Computed values

Q: What does DFT (PBE) give for hexagonal dicobalt germanide (at 4 GPa)?
A: The lattice constant a is 3.977 Å, the c-axis lattice parameter is 4.968 Å, the ρ is 9.294 g/cm³, the mean nearest-neighbour (NN) spacing is 2.359 Å, the smallest first-neighbour distance of cobalt is 2.296 Å and the maximum distance from Co to its first-shell neighbors is 2.611 Å.
As measured, Co2Ge (NiAs type, P63/mmc) at ambient pressure has a = 3.92, c = 5 Å. As measured, Co2Ge (hexagonal, P63/mmc) at ambient pressure has a density of 8.91 g/cm³ (theoretical).

Task: estimate the DFT (PBEsol) result for ordered Ge0.25Si0.75O2 (C2/m) (-0.5% biaxial strain in the (100) plane).
Answer: lattice constant a 8.531 Å, lattice constant b 5.446 Å, c-axis lattice parameter 4.234 Å, ρ 4.809 g/cm³, mean nearest-neighbour (NN) spacing 1.775 Å and smallest first-neighbour distance of germanium 1.856 Å

Task: estimate the DFT (PBE) result for FeNi2TeO6 (R3) (-2% biaxial strain in the (0001) plane) (remark: not the ground state).
Answer: lattice constant a 5.124 Å, c-axis lattice parameter 14.21 Å, ρ 6.117 g/cm³, mean nearest-neighbour (NN) spacing 1.991 Å, smallest first-neighbour distance of iron 1.961 Å and maximum distance from Fe to its first-shell neighbors 2.216 Å

Q: What does DFT (PBE) give for CaMn2Ge2 (I4/mmm)?
A: The lattice constant a is 3.998 Å, the c-axis lattice parameter is 11.00 Å, the ρ is 5.576 g/cm³ and the mean nearest-neighbour (NN) spacing is 2.575 Å.
Experiment gives it a = 4.153, c = 10.864 Å (270 K, neutron powder diffraction).

Q: What does DFT (PBEsol) give for ThCr2Si2 (I4/mmm) (+3% biaxial strain in the (001) plane)?
A: The lattice constant a is 4.148 Å, the c-axis lattice parameter is 10.08 Å, the ρ is 7.513 g/cm³, the mean nearest-neighbour (NN) spacing is 2.591 Å, the smallest first-neighbour distance of thorium is 3.177 Å and the maximum distance from Th to its first-shell neighbors is 3.263 Å.
Experimentally, unstrained ThCr2Si2 (ThCr2Si2 type, I4/mmm) has a = 4.043, c = 10.577 Å (X-ray diffraction) and a density of 7.53 g/cm³ (X-ray density, X-ray diffraction).

Task: estimate the DFT (PBEsol) result for NiZnInBi (P3m1).
Answer: lattice constant a 4.276 Å, c-axis lattice parameter 5.015 Å, ρ 9.365 g/cm³, mean nearest-neighbour (NN) spacing 2.562 Å, smallest first-neighbour distance of bismuth 2.697 Å and maximum distance from Bi to its first-shell neighbors 3.256 Å

Task: estimate the DFT (PBE) result for BaCoOSe (Cmcm).
Answer: lattice constant a 4.128 Å, lattice constant b 12.98 Å, c-axis lattice parameter 6.215 Å, ρ 5.809 g/cm³ and mean nearest-neighbour (NN) spacing 2.307 Å

Task: estimate the DFT (PBEsol) result for CuRh2N2Cl2 (R3m) (+0.75% biaxial strain in the (11-20) plane).
Answer: lattice constant a 6.228 Å, c-axis lattice parameter 17.37 Å, ρ 6.334 g/cm³, mean nearest-neighbour (NN) spacing 2.059 Å, smallest first-neighbour distance of chlorine 2.279 Å and maximum distance from Cl to its first-shell neighbors 2.638 Å

Q: What does DFT (PBEsol) give for ZnCdO2 (P4/mmm)?
A: The lattice constant a is 3.200 Å, the c-axis lattice parameter is 4.513 Å, the ρ is 7.540 g/cm³ and the mean nearest-neighbour (NN) spacing is 2.256 Å.

Task: estimate the DFT (PBE) result for Lu3Ni2Si3 (Cmcm).
Answer: lattice constant a 4.088 Å, lattice constant b 9.922 Å and c-axis lattice parameter 13.58 Å

Task: estimate the DFT (PBE) result for Hf3ZrO8 (Pmm2) (+3% uniaxial strain along [010]).
Answer: lattice constant a 3.534 Å, lattice constant b 7.409 Å, c-axis lattice parameter 5.236 Å, ρ 9.141 g/cm³, mean nearest-neighbour (NN) spacing 2.065 Å and smallest first-neighbour distance of oxygen 2.048 Å

Q: What does DFT (PBE) give for K2LiCoP2 (Ibam)?
A: The lattice constant a is 5.972 Å, the lattice constant b is 14.87 Å and the c-axis lattice parameter is 5.898 Å.

Q: What does DFT (PBE) give for CoNiSi4 (P4/mmm) (-1% uniaxial strain along [001])?
A: The lattice constant a is 3.820 Å, the c-axis lattice parameter is 5.332 Å, the ρ is 4.908 g/cm³, the mean nearest-neighbour (NN) spacing is 2.321 Å, the smallest first-neighbour distance of silicon is 2.317 Å and the maximum distance from Si to its first-shell neighbors is 2.708 Å.

Q: What does DFT (PBEsol) give for Ru2Ir2Co (R3m) (+4.5% uniaxial strain along [0001])?
A: The lattice constant a is 2.644 Å, the c-axis lattice parameter is 33.57 Å, the ρ is 15.81 g/cm³, the mean nearest-neighbour (NN) spacing is 2.636 Å, the smallest first-neighbour distance of cobalt is 2.622 Å and the maximum distance from Co to its first-shell neighbors is 2.686 Å.

Q: What does DFT (PBE) give for TiCoGe (P-62m) (+2.4% biaxial strain in the (11-20) plane)?
A: The lattice constant a is 6.252 Å, the c-axis lattice parameter is 3.847 Å, the ρ is 7.024 g/cm³, the mean nearest-neighbour (NN) spacing is 2.475 Å, the smallest first-neighbour distance of cobalt is 2.375 Å and the maximum distance from Co to its first-shell neighbors is 3.073 Å.
In the lab, unstrained TiCoGe (Fe2P type, hexagonal, P-62m) shows a = 6.222, c = 3.727 Å (X-ray diffraction).

Task: estimate the DFT (r2SCAN) result for Pb3ZrNb2O9 (P4/mmm) (-1% biaxial strain in the (001) plane).
Answer: lattice constant a 4.049 Å, c-axis lattice parameter 12.38 Å, ρ 8.529 g/cm³, mean nearest-neighbour (NN) spacing 2.194 Å, smallest first-neighbour distance of zirconium 2.025 Å and maximum distance from Zr to its first-shell neighbors 2.122 Å